Computed values

| formula | space group | system | experiment | theory | remark | result |
|---|---|---|---|---|---|---|
| IrSe2 | R-3m | - | IrSe2 (Pnma): band gap 1.0 eV (powder, 300 K, optical absorption) | r²SCAN+rVV10 | - | calculated bandgap 0.00 eV |
| ZrWSnS6 | No. 156 | - | - | DFT-HSE06 | - | average DOS within approximately ±0.2 eV of the Fermi level 0.130 states/eV per atom |
| Fe8Co4PbGe3 | P-43m | - | - | DFT-PBEsol | - | mean atomic volume 11.8 Å³/atom |
| Nb5Cu3 | P4/mmm | on the lattice of Zr5Cu3 | - | AM05 | - | average DOS within approximately ±0.2 eV of the Fermi level 1.410 states/eV per atom |
| NiAuPd3In | P-6m2 | - | - | DFT-r2SCAN | - | crystal density 12.18 g cm⁻³; average distance from each atom to its closest neighbor 2.620 angstrom; lattice parameter along the a axis 4.493 angstrom; c 5.381 angstrom; average first-shell bond length around the Pd site 2.862 angstrom |
| RuCuAl4 | No. 123 | (001) in-plane biaxial strain of +1.5% | - | WC | - | average DOS within approximately ±0.2 eV of the Fermi level 0.447 states/eV per atom |
| ordered PbS0.2Te0.8 | No. 166 | (11-20) in-plane biaxial strain of +0.75% | - | AK13 | - | calculated lowest direct band-gap energy E_dir 1.561 eV |
| InCoGaF6 | C2 | - | - | DFT-HSE06 | - | crystal density 3.986 g cm⁻³; lattice parameter along the a axis 5.336 angstrom; b 9.205 angstrom; β (conventional cell) 90.10 °; average Co-site bond length (4 nearest neighbors) 2.050 angstrom |
| Pt2VNiGe2 | No. 115 | - | - | DFT-PBEsol | - | net magnetization 0.30 μB per atom |
| SAsF3 | No. 62 | - | - | r²SCAN+D3(BJ) | - | mean atomic volume 20.2 Å³/atom |
| In2ZnN | No. 63 | uniaxial strain ε = +1.5% along [100] | - | MACE-MPA-0 (machine-learned potential) | - | mean atomic volume 17.7 Å³/atom |
| ordered Cd0.6Hg0.4Se0.8Te0.2 | No. 44 | - | - | DFT-r2SCAN | - | bulk modulus B0 48 GPa |
| Pb5Bi2O2 | P4/mmm | - | - | MS-B86bl | - | mean atomic volume 27.0 Å³/atom |
| NaUS4 | No. 166 | - | - | DFT-PBEsol | - | crystal density 4.911 g cm⁻³; average distance from each atom to its closest neighbor 2.594 angstrom; lattice parameter along the a axis 4.715 angstrom; c 20.51 angstrom; average first-shell bond length around the S site 2.678 angstrom |
| Ga3AsSeS2 | No. 8 | - | - | rev-vdW-DF2 | doubtful: the gap is so narrow that the bands may be inverted | hole effective mass mh* harmonically averaged over directions 0.387 m_0 |
| Li4UO5 | I4/m | +1.5% biaxial strain in the (001) plane | - | DFT-HSE06 | - | calculated bandgap 4.13 eV |
| Fr2AsOF5 | No. 107 | pressurized to 4.5 GPa | - | DFT-PBEsol | - | effective mass of electrons 0.75 m_0 |
| Nb2AlN | No. 194 | (10-10) in-plane biaxial strain of +1.2% | - | BEEF-vdW | - | calculated bandgap 0.00 eV |
| fluorine | No. 14 | - | - | r²SCAN+D3(BJ) | doubtful: it relaxed to a cell whose proportions differ from the given one's by over 8% | calculated bandgap 3.34 eV |
| KNbO3 | Pm-3m | +1% uniaxial strain along [001] | - | AK13 | - | median photon energy hν for optical transitions 5.188 eV |
| C4H20Cl6Ir2O6 | No. 2 | - | - | rVV10 | doubtful | hole effective mass mh* harmonically averaged over directions 8.415 m_0 |
| Cd3MgS2Te2 | Pmm2 | - | - | LMBJ | doubtful | hole effective mass mh* harmonically averaged over directions 0.496 m_0 |
| Ti2FePd9 | P4/mmm | +4.5% shear strain between [001] and [100] | - | MS-PBEl | - | calculated bandgap 0.00 eV |
| CsTlIn2Cl4 | No. 10 | - | - | LDA (VWN) | doubtful | effective mass of electrons 0.42 m_0 |
| Nb4Mo2C3 | No. 156 | - | - | DFT (LDA) | doubtful: it includes the strain energy of another functional's geometry | ΔEf -0.43 eV per atom |
| Sc2Ag2Cu2MgIn | No. 115 | cell parameters taken from Sc2Ag2Cu2InGa | - | r²SCAN+SOC | - | average DOS within approximately ±0.2 eV of the Fermi level 0.492 states/eV per atom |
| chalcopyrite copper gallium telluride | - | uniaxial strain ε = +1.5% along [100] | CuGaTe2 (I-42d): hole mass 0.65 m_e (powder, doped, 300 K, density-of-states mass from measured Seebeck and Hall data) | DFT (LDA) | - | hole effective mass mh* harmonically averaged over directions 0.094 m_0; strain energy Es 0.934 meV per atom; σ (uniaxial, tension positive) 0.782 GPa |
| Lu2Mo2C3 | C2/m | +1.5% biaxial strain in the (001) plane | - | DFT-r2SCAN | - | mean atomic volume 14.4 Å³/atom |
| La2TaPt4Si3 | P-4m2 | on the lattice of Ca2TaPt4Si3 | - | DFT-HSE06 | - | average DOS within approximately ±0.2 eV of the Fermi level 0.512 states/eV per atom |
| TaCoPt2Al4 | P4/mmm | - | - | DFT (LDA) | - | mean atomic volume 13.9 Å³/atom |
| Tl2HgSnS4 | No. 5 | cell parameters taken from Cs2HgSnS4 | - | rSCAN | doubtful | hole effective mass mh* harmonically averaged over directions 1.030 m_0 |
| bismuth ferrite | No. 161 | - | BiFeO3 (perovskite): saturation moment per atom 0.01 μB (in a saturating field, 5 K, weak ferromagnetism of canted antiferromagnet, epitaxial film, SQUID magnetometry) | GAM | not the ground state | net magnetization 1.00 μB per atom |